| Crystal | Symmetry | Theory | Cell volume per atom [Å3/atom] | measured |
|---|---|---|---|---|
| pyrite-type rhodium diselenide | Pa-3, #205 | DFT-PBE | 18.8 | volume = 17.84 Å³/atom (diffraction) |
| vacancy-ordered double perovskite rubidium hexabromostannate | - | vdW-DF3-opt2 | 33.0 | - |